| Crystal | Symmetry | Case | Method | Remark | Enthalpy of formation [eV atom⁻¹] | expt. |
|---|---|---|---|---|---|---|
| Ir$_{2}$SrAs$_{2}$ | I4/mmm | - | HSE06 | doubtful: it includes the strain energy of another functional's geometry | -0.73 | - |
| AlGaNP | Pmn2$_{1}$ | - | mBEEF | doubtful: it includes the strain energy of another functional's geometry | -0.54 | - |
| ZnTiN2 | Pna21 | - | PET-OMAD-S (machine-learned potential) | - | -0.99 | - |
| ZnHgSTe | P$\bar{4}$m2 | - | SevenNet-0 (machine-learned potential) | - | -0.35 | - |
| MoTaB | Cmcm | - | r2SCAN+rVV10+SOC | - | -0.61 | - |
| MoCaO$_{4}$ | P4/nbm | - | HSE06 | - | -2.54 | MoCaO4 (I41/a): formation enthalpy -369.5 kcal/mol (298 K) |
| FeNi3B2 | Fmm2 | - | PET-OMat-S (machine-learned potential) | - | -0.25 | - |
| Pt$_{5}$Pd$_{3}$Cr$_{2}$ | Pm | - | mBEEF | not the ground state | -0.20 | - |
| VNa$_{2}$KO$_{4}$ | I$\bar{4}$2m | - | HSE06 | - | -2.23 | - |
| CuRh$_{3}$Mg$_{4}$ | I4/mmm | - | HSE06 | doubtful: it includes the strain energy of another functional's geometry | -0.55 | - |
| Zn$_{2}$Ni$_{3}$Zr | P$\bar{3}$m1 | - | HSE06 | doubtful: it includes the strain energy of another functional's geometry | -0.32 | - |
| Al$_{13}$Co$_{4}$ | Pnnm | - | SOGGA11 | doubtful: it includes the strain energy of another functional's geometry | -0.40 | - |
| GaIn$_{3}$Te$_{2}$Se$_{2}$ | - | 2D form | PBEsol | - | -0.36 | - |
| BaSr2RhO5 | Immm | - | optPBE-vdW | doubtful: it includes the strain energy of another functional's geometry | -2.40 | - |
| SnVHf$_{2}$S$_{8}$ | P2/m | - | PET-OMat-S (machine-learned potential) | doubtful: it includes the strain energy of another functional's geometry | -1.03 | - |
| Mg$_{4}$Si$_{3}$GeP$_{2}$As$_{6}$ | P1 | - | PET-OMAD-S (machine-learned potential) | - | -0.30 | - |
| IrRu$_{3}$ | Pmmn | - | HSE06 | doubtful: it includes the strain energy of another functional's geometry | -0.04 | - |
| Ga7Te10 | R32 | - | r2SCAN+SOC | doubtful: it includes the strain energy of another functional's geometry | -0.40 | formation enthalpy -958 kJ/mol, or -0.584 eV per atom (relying on a tabulated enthalpy of Ga₂Te₃, at 298 K, by the electromotive force method) |
| Ta2Nb | I4/mmm | - | HSE06 | doubtful: it includes the strain energy of another functional's geometry | 0.00 | - |
| Y2Zn8InGa | Immm | - | PBEsol | - | -0.29 | - |
| CsZnCdBO3Cl2 | R3 | - | SevenNet-l3i5 (machine-learned potential) | - | -1.80 | - |
| Zr$_{4}$Se$_{7}$S | R3m | - | HSE06 | - | -1.57 | - |
| ZrYB$_{4}$ | P6/mmm | - | LDA | doubtful: it includes the strain energy of another functional's geometry | -0.94 | - |
| Ag$_{2}$Ra$_{2}$LiNaAs$_{4}$ | C222 | - | PET-MAD-S 1.6 (machine-learned potential) | - | -0.73 | - |
| Sr2Co3O5 | Immm | - | r²SCAN | doubtful: it includes the strain energy of another functional's geometry | -1.83 | - |
| Ti8Ta | I4/mmm | - | r2SCAN+D3(BJ)-ATM | - | 0.08 | - |
| Sc3Au2Al4 | C2/m | - | r2SCAN+SOC | - | -0.72 | - |
| ordered Sr0.5Ca1.5Si0.5Ge0.5 | Pm | - | LDA | doubtful: it includes the strain energy of another functional's geometry | -0.58 | - |
| Ni$_{4}$PtFeMn$_{4}$ | P4mm | - | HSE06 | doubtful: it includes the strain energy of another functional's geometry | -0.30 | - |
| TaW2S4Te2 | Cm | - | r2SCAN+D3(BJ) | - | -0.74 | - |
| Si$_{2}$Se | Cmcm | - | r2SCAN+rVV10 | - | -0.20 | - |
| MnPd4Pt | C2/m | - | r2SCAN+rVV10 | not the ground state | -0.29 | - |